First-principles data

Formula	Space group	experiment	Functional	Largest local spin magnetic moment μ_spin [Bohr magnetons]
CeCuSi	P6_3/mmc, hexagonal	ordered moment 1.25 μB (polycrystal, for Ce, 2.5 K, neutron powder diffraction)	r²SCAN	0.571